DFT results

## tetragonal WMo$_8$ (space group No. 139), (100) facet, thickness t = 9.4 Å
PET-OMat-S (machine-learned potential) results
surface energy: 3.15 J/m²

## MgHg4STe4 (space group Imm2), neutral S-on-Te antisite (site 1 of 4), 50-atom cell
HISS results
theoretical largest E$_g$ near the Fermi energy: 0.513 eV
theoretical electronic gap between occupied and empty levels: 0.513 eV

## MgHf3ZrN5 (space group Cm)
DFT-r2SCAN results
density: 10.53 g/cm^3
average nearest-neighbor distance: 2.214 Å
a: 10.06 Å
unit-cell parameter b: 4.487 Å
unit-cell edge length c: 7.116 Å
cell angle beta (conventional cell): 134.9 deg

## tetragonal IrRhNi$_2$ (space group No. 99), Al substituting for Ni (next to 4 Ir and 8 Ni), substituted fraction x = 1/16
MACE-MPA-0 (machine-learned potential) results
ΔE$_{sub}$: -1.63 eV

## hexagonal Ti$_4$InC$_2$P (space group No. 187), (11$\bar{2}$0) facet, thickness t = 4.7 Å
DFT-HSE06 results
theoretical band gap: 0.00 eV

## tetragonal YZrN$_2$ (space group No. 123)
DFT-PBEsol results
elastic constant C$_{13}$: 91.74 GPa
elastic constant C$_{33}$: 479.9 GPa
elastic constant C$_{44}$: 144.5 GPa
Poisson's ratio (Voigt–Reuss–Hill average): 0.209
polycrystalline longitudinal sound velocity: 7.992 km s⁻¹
polycrystalline shear wave velocity: 4.845 km s⁻¹

## monoclinic K$_2$HOBr (space group No. 11)
MACE-MPA-0 (machine-learned potential) results
volume: 24.1 A^3/atom

## cubic TiMo$_2$ (space group No. 227)
DFT-r2SCAN results
a: 7.383 Å

## rhombohedral Hf$_6$O (space group No. 148), Zr substituting for Hf, substituted fraction x = 1/24
N12 results
electronic density of states near the Fermi level (within about 0.4 eV): 0.622 states/eV per atom

## CsKCdSn (space group Amm2), neutral K-on-Cs antisite, 32-atom cell, from the pure elements
rev-vdW-DF2 results
remark: doubtful: it includes the strain energy of another functional's geometry
ΔE$_f$: 0.05 eV

## 1T-TaS$_2$, Y substituting for Ta, substituted fraction x = 1/9
DFT-HSE06 results
electronic density of states near the Fermi level (within about 0.4 eV): 0.359 states/eV per atom

## CsNaZnS2, (001) film, about 8 Å thick (on the ordered crystal's own axes), with O for the outermost S
DFT-HSE06 results
theoretical E$_g$ (direct): 3.075 eV

## orthorhombic Ba$_5$Ge$_2$Bi (space group No. 69)
r2SCAN+SOC results
electronic density of states near the Fermi level (within about 0.4 eV): 0.433 states/eV per atom

## triclinic ScCu$_5$Ga$_6$Si (space group No. 1), dopants on mutually distant sites
BLYP results
electronic density of states near the Fermi level (within about 0.4 eV): 0.276 states/eV per atom

## trigonal InMnGaF$_6$ (space group No. 149)
PET-OMat-S (machine-learned potential) results
volume: 17.3 A^3/atom

## rhombohedral CaHgO$_2$ (space group No. 166), (11$\bar{2}$0) facet, thickness t = 7.1 Å
MACE-MPA-0+D3(BJ) (machine-learned potential) results
surface energy: 0.83 J/m²

## tetragonal YRh$_4$CuGa$_2$ (space group No. 123), Cd substituting for Ga (14-fold site), substituted fraction x = 1/8
DFT-r2SCAN results
electronic density of states near the Fermi level (within about 0.4 eV): 0.537 states/eV per atom

## orthorhombic ordered Mo$_{0.25}$W$_{0.75}$Au$_2$ (space group No. 44)
MACE-MPA-0 (machine-learned potential) results
enthalpy of formation: 0.36 eV per atom

## trigonal SbTe (space group No. 164), P substituting for Sb (site 2 of 3), substituted fraction x = 1/24
SCAN0 results
remark: doubtful
theoretical largest E$_g$ near the Fermi energy: 0.479 eV
theoretical electronic gap between occupied and empty levels: 0.479 eV

## tetragonal Ca$_3$ScAu$_4$ (space group No. 123), Ga substituting for Au (14-fold site), substituted fraction x = 1/16
DFT-r2SCAN results
remark: doubtful
electronic density of states near the Fermi level (within about 0.4 eV): 0.547 states/eV per atom

## tetragonal Ta$_5$AlSi$_2$ (space group No. 140), Ge substituting for Si, dopant: Ge, 25%
DFT-r2SCAN results
electronic density of states near the Fermi level (within about 0.4 eV): 0.261 states/eV per atom

## double perovskite Ba$_2$YOsO$_6$, (110) facet, thickness t = 8.8 Å
DFT-r2SCAN results
remark: not the ground state
electron work function: 3.43 eV

## InAl4N5 (space group Imm2), neutral Al vacancy (site 1 of 2), 50-atom cell
DFT-HSE06 results
theoretical largest E$_g$ near the Fermi energy: 1.475 eV
theoretical electronic gap between occupied and empty levels: 1.170 eV
M$_{tot}$ per cell: 3 μ_B
maximum site-projected spin moment: 0.559 μ_B
experimental value: Al0.8In0.2N (alloy, P63mc): band gap = 4.44 eV (film, in the basal plane, 300 K, spectroscopic ellipsometry)

## monoclinic In$_5$GaAs$_2$Sb$_4$ (space group No. 6), neutral vacancy on the In sublattice (site 2 of 5), 24-atom supercell, referenced to the pure elements
DFT (LDA) results
remark: doubtful: it includes the strain energy of another functional's geometry
ΔE$_f$: 0.91 eV

## trigonal ordered Ga$_{0.5}$Al$_{0.5}$As (space group No. 156), neutral vacancy on the Al sublattice (site 2 of 3), 48-atom simulation cell
PBEsol+D3(BJ) results
remark: doubtful
M$_{tot}$ per cell: 0.987 μ_B

## cubic Mg$_2$AuAg (space group No. 225), (110) facet, thickness t = 6.9 Å
DFT-HSE06 results
electron work function: 3.98 eV

## tetragonal HfGeO$_4$ (space group No. 125), Y substituting for Hf, substituted fraction x = 1/8
r2SCAN+D3(BJ)-ATM results
M$_{tot}$ per cell: 1 μ_B
maximum site-projected spin moment: 0.036 μ_B

## rhombohedral Pd$_7$Ag$_6$ (space group No. 166), (10$\bar{1}$1) facet, thickness t = 13.3 Å
DFT-r2SCAN results
surface energy: 1.22 J/m²

## Hf3S3Se2Te (space group P3m1), neutral Se-on-Te antisite, 36-atom cell, from the pure elements
rVV10 results
ΔE$_f$: -0.83 eV

## HfTiNbSn, (110) surface slab, ~12 Å thick, outermost Sn replaced by Pb
DFT-r2SCAN results
electronic density of states near the Fermi level (within about 0.2 eV): 0.909 states/eV per atom

## monoclinic SnTeS$_4$ (space group No. 10), 2D sheet, 2 ML
rVV10 results
ionization energy: 6.25 eV

## triclinic Ag$_7$In$_3$ (space group No. 2), neutral vacancy on the Ag sublattice (site 1 of 4), 30-atom simulation cell
HISS results
electronic density of states near the Fermi level (within about 0.4 eV): 0.250 states/eV per atom